Calculated properties

crystal & symmetry & theory & lattice constant a [Å] & b lattice parameter [Å] & length of lattice vector c [Å] & observed \\
\hline
Ba$_{3}$Tb$_{2}$P$_{4}$S$_{16}$ & No. 60 & r2SCAN+rVV10 & 19.110 & 10.255 & 12.621 & a = 19.113, b = 10.261, c = 12.616 Å (293 K, diffraction, on the paper's own axes) \\